[LDA] rhombohedral chromium(III) chloride in R-3: maximum spin magnetic moment on a single atom = 2.878 Bohr magnetons; vs experiment: ordered moment 2.86 μB (for Cr, at 5.5 K, by neutron diffraction, on a single crystal)
[r²SCAN] In2 N1 Sc6 in Fm-3m: formation energy per atom = -0.9 eV/atom